When AlGa3Te3Se (space group Cm) (+1% biaxial strain in the (001) plane) is calculated with rev-vdW-DF2, the average volume per atom is 30 Å3/atom.

When RbCo2Se2 (space group I4/mmm) is calculated with LDA, the average volume per atom is 19 Å3/atom.

When Ta3SnC (space group Cmcm) is calculated with r²SCAN, the average volume per atom is 16 Å3/atom.

When ordered Cu₂Zn₀.₅Cd₀.₅AlTe₄ (space group Amm2) (+0.5% biaxial strain in the (001) plane) is calculated with SevenNet-0 (machine-learned potential), the average volume per atom is 29 Å3/atom.

We ran GGA-PBEsol on SiSe2 (space group C2/m) and found that its average volume per atom is 20 Å3/atom. Experiment gives SiSe2 (Ibam) a volume of 28.25 Å³/atom (diffraction).

We ran PET-OMAD-S (machine-learned potential) on Ga5 Sn2 (space group C2/m) and found that its average volume per atom is 20 Å3/atom.

When N4 Sc2 Ta1 Zr1 (space group P2/m) (+1.5% uniaxial strain along [001]) is calculated with PET-OMat-S (machine-learned potential), the average volume per atom is 11 Å3/atom.

When C₆H₂₀Cl₂N₂O₁₀ (space group C2/c) (at 1.5 GPa) is calculated with rVV10, the average volume per atom is 8 Å3/atom. When C6H20Cl2N2O10 (C2/c) at ambient pressure is measured, the volume is 8.63 Å³/atom (150 K, diffraction).

When CuGaTeS (space group Cc) (-2% biaxial strain in the (001) plane) is calculated with r²SCAN, the average volume per atom is 22 Å3/atom.

We ran SCAN+rVV10 on ordered LuTe₀.₅S₀.₅ (space group R3m) and found that its average volume per atom is 22 Å3/atom.

We ran mBEEF on PdGe (palladium monogermanide) (space group P6₃/mmc) and found that its average volume per atom is 16 Å3/atom. As measured, PdGe (Pnma) has a volume of 15.75 Å³/atom (diffraction).

When ordered Hf₃Al₀.₅Ga₀.₅N (space group Amm2) (+0.8% uniaxial strain along [001]) is calculated with GGA-PBEsol, the average volume per atom is 16 Å3/atom.

When Cr1 Ni1 Pd1 Pt1 (space group P2/m) (-1.6% biaxial strain in the (010) plane) is calculated with GGA-PBEsol, the average volume per atom is 13 Å3/atom.

We ran PET-MAD-S 1.6+D3(BJ) (machine-learned potential) on Ag1 H6 Ir1 Li2 (space group P3̄m1) and found that its average volume per atom is 10 Å3/atom.

We ran GGA-PBEsol on ordered Cu₂Sn₀.₅Ge₀.₅Te₃ (space group Cm) (+0.5% uniaxial strain along [010]) and found that its average volume per atom is 27 Å3/atom.

When BaPbTi2O6 (space group Amm2) (+1.6% uniaxial strain along [010]) is calculated with GGA-PBEsol, the average volume per atom is 13 Å3/atom.

We ran GGA-PBEsol on Br2 Cu1 Fe1 I2 (space group P1) (+2% biaxial strain in the (001) plane) and found that its average volume per atom is 32 Å3/atom.

We ran GGA-PBEsol on Cu2 Ge1 V1 (space group I4/mmm) and found that its average volume per atom is 13 Å3/atom.

When C5 Fe1 Se5 (space group C2/c) is calculated with rVV10, the average volume per atom is 24 Å3/atom.

We ran SevenNet-l3i5 (machine-learned potential) on Ag4 Cu1 (space group Immm) and found that its average volume per atom is 17 Å3/atom.

When cubic lanthanum ferrite (space group Pm3̄m) is calculated with GGA-PBEsol (remark: doubtful), the average volume per atom is 11 Å3/atom. As measured, LaFeO3 (Pnma) has a volume of 12.14 Å³/atom (275 K, diffraction).

When Al5 Ni2 Ti1 (space group Cm) is calculated with GGA-PBEsol, the average volume per atom is 14 Å3/atom.

When Au2 Pd1 Ta1 (space group Pmmn) is calculated with GGA-PBEsol, the average volume per atom is 16 Å3/atom.

When Co2 Pt1 W1 (space group P4/mmm) is calculated with r²SCAN-L, the average volume per atom is 13 Å3/atom.